First-principles data

PBEsol run on Hf2ZrC3 [P-3m1, no. 164], (10-10) slab, 11.3 Å film finished: work function φ = 3.9 eV
r²SCAN+rVV10 run on W2Ga5, (100) film, about 14 Å thick, with Ge for the outermost Ga finished: work function φ = 4.6 eV
PBE run on TaVC2 [R-3m, no. 166], (11-20) slab, 6.2 Å film finished: work function φ = 4.2 eV
PBEsol run on Pt6STe5 [Cm, no. 8], (010) slab, 11.7 Å film finished: work function φ = 4.9 eV
PBEsol run on TiCu, film, in (001) orientation,, about 12 Å thick, with Ni for the outermost Ti finished: work function φ = 4.3 eV
PBEsol run on CoWP [Pnma, no. 62], (001) slab, 10.0 Å film finished: work function φ = 4.4 eV
PBEsol run on Ru, (0001) slab, 6.4 Å film finished: work function φ = 5.1 eV [experiment: work function 5.51 eV ((0001) face)]
PBEsol run on HfSnO4 [Cmmm, no. 65], (010) slab, 3.4 Å film finished: work function φ = 5.9 eV
PBEsol run on Zr2CSn MAX phase, (11-20) slab, 5.0 Å film finished: work function φ = 3.3 eV
LDA run on L10 NiFe [P4/mmm], (101) surface, 6.2 Å film finished: work function φ = 4.9 eV
r2SCAN run on MoB2, film, in (11-20) orientation,, about 11 Å thick, with Nb for the outermost Mo finished: work function φ = 4.7 eV
PBEsol run on ZrMo2N3 [Cmc21, no. 36], (010) slab, 7.5 Å film finished: work function φ = 4.1 eV